Computed values

Calculations on tetragonal CoIrZrMg (P4₂/mmc, #131) with r²SCAN yield an atomic volume of 15.4 A^3/atom.
With LDA, we obtain for rhombohedral ordered Mg₀.₂₅Hg₀.₇₅S₀.₅Se₀.₅ (R3m, #160) an atomic volume of 25.6 A^3/atom.
Calculations on cubic Sn₂Ir (Fm3̄m, #225) (biaxially strained by +1.5% in the (110) plane, cell otherwise fixed) with PET-MAD-S 1.6 (machine-learned potential) yield a strain energy per atom of 6.880 meV atom⁻¹ and a mean biaxial stress (tension positive) of 3.276 GPa.
With rVV10, we obtain for C4H8N10O8 (P-1) an atomic volume of 9.7 A^3/atom. Measurements on it find a volume of 9.79 Å³/atom (296 K, diffraction).
Calculations on Zr2InN (P63/mmc) (+0.5% uniaxial strain along [0001]) with MGGAC yield a N(E) within ~0.2 eV of EF of 0.400 states/eV per atom.
Calculations on HfIr2Cu (P4/mmm) with PET-MAD-S 1.6 (machine-learned potential) yield a C44 of 115.9 GPa, a polycrystalline Poisson's ratio ν (Hill average) of 0.331, a longitudinal acoustic velocity (polycrystalline average) of 4.527 km s⁻¹, a S-wave velocity of the polycrystalline material of 2.274 km s⁻¹ and a ΘD (elastic) of 307.8 K.
With LDA, we obtain for monoclinic MnGaLi₂Se₄ (P2/m, #10) (spins antiparallel between neighbouring (001) planes) a N(E) within ~0.4 eV of EF of 0.347 states/eV per atom and a largest on-site spin moment of 3.531 Bohr magnetons.
Calculations on tetragonal Al₃CuAs₂S₂ (P4̄m2, #115) (constrained to the CuAl₃As₂Se₂ lattice) with SCAN+rVV10 yield a calculated minimum direct band gap of 1.217 eV.
With r²SCAN, we obtain for hexagonal Pd₂ZrMg (P6₃/mmc, #194) a N(E) within ~0.2 eV of EF of 0.613 states/eV per atom, a GH of 38.91 GPa, an isotropic Young's modulus in the Voigt–Reuss–Hill (VRH) scheme of 106.0 GPa, a relative energy vs. the Fm3̄m polymorph of 43.10 meV atom⁻¹, a polycrystalline Poisson's ratio ν (Hill average) of 0.362 and a longitudinal acoustic velocity (polycrystalline average) of 4.861 km s⁻¹.
Calculations on orthorhombic perovskite ZrSrO₃ (Pnma, #62) with HSE06+BSE yield a refractive index at 589 nm including excitonic effects of 2.163.
Calculations on trigonal ordered BiSeI₀.₅Cl₀.₅ (P3m1, #156) with HSE06+D3 yield a calculated energy gap of 1.36 eV.
Calculations on orthorhombic Pt₃Fe₈Mn (Pmmm, #47) with GGA-PBEsol (remark: not the ground state; without LO-TO splitting) yield a maximum zone-center phonon frequency (no LO-TO splitting) of 293 1/cm.
Calculations on monoclinic Co₄IrRu (C2/m, #12) with SevenNet-l3i5 (machine-learned potential) yield a GH of 96.85 GPa, an isotropic Young's modulus in the Voigt–Reuss–Hill (VRH) scheme of 254.5 GPa, a polycrystalline Poisson's ratio ν (Hill average) of 0.314, a longitudinal acoustic velocity (polycrystalline average) of 5.591 km s⁻¹, a S-wave velocity of the polycrystalline material of 2.913 km s⁻¹ and a ΘD (elastic) of 414.6 K.
Calculations on MnPt3Ni4 (P4/mmm) (-1% biaxial strain in the (001) plane) with HSE06 (remark: not the ground state) yield a calculated energy gap of 0.00 eV.
With MACE-MPA-0 (machine-learned potential), we obtain for trigonal CuNi₂Ti₃ (P3̄m1, #164) (remark: without LO-TO splitting) a maximum zone-center phonon frequency (no LO-TO splitting) of 234 1/cm.
Calculations on RbKNaSb (P63mc) with SevenNet-l3i5 (machine-learned potential) yield a GH of 7.16 GPa, an isotropic Young's modulus in the Voigt–Reuss–Hill (VRH) scheme of 18.26 GPa, a C11 of 25.93 GPa, a C12 of 11.68 GPa, a C13 of 7.39 GPa and a C33 of 19.59 GPa.
Calculations on tetragonal CoFeNd₂O₆ (P4/mmm, #123) (5 GPa) with GGA-PBEsol yield a lattice constant a of 3.734 Å, a unit cell dimension c of 7.376 Å, a D_calc of 8.060 g/cm³, a mean nearest-neighbor separation of 2.000 Å, a distance from iron to the closest atom in its first coordination shell of 1.854 Å and a longest center-to-vertex distance in the Fe coordination polyhedron of 1.867 Å.
With r²SCAN, we obtain for hexagonal VSe (P6₃/mmc, #194) (uniaxial [11̄00] strain of +0.8%) (remark: not the ground state) an atomic volume of 19.3 A^3/atom. When unstrained VSe (P63/mmc) is measured, the volume is 16.59 Å³/atom (diffraction).
With r2SCAN+rVV10, we obtain for O3-ScNaO₂ (R3̄m, #166) an electron band mass of 1.10 m_0.
Calculations on FrAg2CuTe2 (C2/m) (on the lattice of FrAg2CuSe2) with DD-RSH-CAM yield a calculated energy gap of 3.07 eV.
Calculations on UCoGa (P-62m) with optB88-vdW+SOC yield a N(E) within ~0.2 eV of EF of 1.487 states/eV per atom, a largest on-site spin moment of 1.028 Bohr magnetons and a max. abs. orbital moment on a single atom of 0.993 Bohr magnetons.
With r²SCAN, we obtain for orthorhombic Al₃Co₃MoNb (Pmm2, #25) a N(E) within ~0.2 eV of EF of 0.518 states/eV per atom, a spin polarization ratio near the Fermi energy of 19.23 % and a largest on-site spin moment of 1.889 Bohr magnetons.
Calculations on orthorhombic Zn₃GeS₄ (Pmm2, #25) with HISS yield a calculated energy gap of 1.85 eV.
Calculations on Co4PtPd2Ni3 (P4mm) with AM05 yield a calculated energy gap of 0.00 eV.